Simulation summary

crystal; symmetry; case; theory; remark; result; lab value
Hf5ZrTiN7; R3m; -; PBE; -; average DOS within approximately ±0.4 eV of the Fermi level 0.331 states/eV per atom; -
tantalum tungsten molybdenum arsenide TaWMoAs3; Pm; -; PBEsol; -; average DOS within approximately ±0.4 eV of the Fermi level 0.462 states/eV per atom; -
intermetallic MnFeNi2; Pmmm; (110) surface, 6.3 Å thick film; PBE; -; "avg. NN distance r_NN 2.453 Å; film thickness (nucleus to nucleus) 4.502 Å; minimum nearest-neighbour distance 2.423 Å"; -
intermetallic NiAgCu2; P21/m; Li substituting for Cu (next to 9 Cu and 3 Ni), Li doping level: 6.25%; PBE; -; average DOS within approximately ±0.4 eV of the Fermi level 0.581 states/eV per atom; -
minium (lead(II,IV) oxide); -; neutral O vacancy (site 2 of 2), 28-atom host supercell, O-rich regime; PW91; -; defect formation enthalpy ΔH_f 1.72 eV; -
barium disulfide (BaS2); C2/c; -; PBE; -; "lattice constant a 9.324 Å; cell parameter along the b axis 4.823 Å; c 9.099 Å"; a = 9.299, b = 4.736, c = 8.993 Å (diffraction, on the paper's own axes)
SnSiGe2O8; P2; -; PBEsol; doubtful; directional harmonic mean hole mass ⟨1/m_h*⟩⁻¹ 1.951 m_0; -
Ti2SiGe; C2/m; (010) surface, 7.3 Å thick film; PW91; -; theoretical band-gap energy 0.00 eV; -
silver lithium chloride AgLiCl2; R-3m; -; LDA (VWN); -; theoretical band-gap energy 2.34 eV; -
intermetallic WMoAl10; P312; Cd substituting for Al (site 2 of 5), 1/30 substitution; PBEsol; doubtful: it includes the strain energy of another functional's geometry; substitution energy 1.33 eV; -
Sn2ZrHfSi4O16; P-4m2; -; MACE-MPA-0 (machine-learned potential); -; formation energy from the elements -2.76 eV/atom; -
cadmium mercury telluride Cd3HgTe4; Cm; -; SevenNet-l3i5 (machine-learned potential); -; atomic volume 36.6 A^3/atom; -